## 3R-WS2 (space group R3m), sheet, 1 layer
rev-vdW-DF2 results
computed energy gap: 1.88 eV
observed: WS2 (R3m): optical gap 1.95 eV (film, 1 layer, 295 K, micro-photoluminescence peak)

## orthorhombic Ge2N2O (space group Cmc21)
evGW@r²SCAN results
computed largest eigenvalue gap in the neighborhood of the Fermi level: 5.753 eV
computed HOMO-LUMO energy gap ΔEHL: 5.753 eV